First-principles data

1. LiRhGa2 (space group Fm-3m): LDA K<sub>0</sub> 134 GPa
2. tetragonal RhAgCu<sub>2</sub> (space group P4/mmm, tetragonal): PBEsol K<sub>0</sub> 180 GPa
3. tetragonal HfNbC<sub>2</sub> (space group P4/mmm, tetragonal), superlattice with a 1 + 1 repeat: r2SCAN K<sub>0</sub> 278 GPa
4. ferroelectric sodium nitrite, +0.75% shear deformation between [010] and [100]: PBEsol K<sub>0</sub> 27 GPa; vs experiment: unstrained NaNO2 (Imm2): bulk modulus 21.9 GPa (single crystal, diamond-anvil single-crystal XRD)
5. tetragonal HfSnO<sub>4</sub> (space group I4<sub>1</sub>md, tetragonal): PET-OMAD-S (machine-learned potential) K<sub>0</sub> 198 GPa
6. trigonal TiHfCP (space group P3m1, trigonal): PBEsol K<sub>0</sub> 183 GPa
7. 3R-cuprous aluminate: r2SCAN K<sub>0</sub> 190 GPa; vs experiment: bulk modulus 200 GPa (high-pressure X-ray diffraction)
8. hexagonal HfAl<sub>3</sub>B<sub>8</sub> (space group P6/mmm, hexagonal): PET-OMAD-S (machine-learned potential) K<sub>0</sub> 192 GPa
9. cubic HfTi<sub>3</sub>N<sub>4</sub> (space group Pm-3m, cubic): PET-OMAD-S (machine-learned potential) K<sub>0</sub> 247 GPa
10. rock salt potassium iodide: PBEsol K<sub>0</sub> 13 GPa; vs experiment: bulk modulus 11.76 GPa (298 K, compressibility)
11. tetragonal Cd<sub>2</sub>STe (space group P-4m2, tetragonal): PET-OMAD-S (machine-learned potential) K<sub>0</sub> 48 GPa
12. IrCuAl4 (space group I422): PET-OMAD-S (machine-learned potential) K<sub>0</sub> 125 GPa
13. chalcopyrite AlGaN<sub>2</sub>: PET-OMAD-S (machine-learned potential) K<sub>0</sub> 188 GPa
14. rhombohedral NaHF<sub>2</sub> (sodium hydrogen difluoride) (space group R-3m, rhombohedral): PBE K<sub>0</sub> 31 GPa
15. defect chalcopyrite cadmium indium telluride: PBEsol K<sub>0</sub> 26 GPa
16. hexagonal MgCu<sub>2</sub> (space group P6/mmm, hexagonal), fixed LaCu<sub>2</sub> cell: PBEsol K<sub>0</sub> 14 GPa; vs experiment: unstrained MgCu2 (Fd-3m): bulk modulus 88 GPa